First-principles data

Calculations on the (010) face of Ga$_{2}$SeTe$_{2}$ (Cc, No. 9) (10.5 Å film) with HISS yield a calculated bandgap of 1.66 eV. When bulk Ga2SeTe2 (defect zincblende, vacancies without long-range order, F-43m) is measured, the band gap is 1.27 eV (optical transmission and reflectance).
With HSE06, we obtain for the (11-20) face of Ba$_{2}$PI (R-3m, No. 166) (11.7 Å film) an average nearest-neighbor distance of 3.199 Å, a film thickness t from the outermost nuclear positions of 9.548 Å and a minimum interatomic distance of 3.004 Å.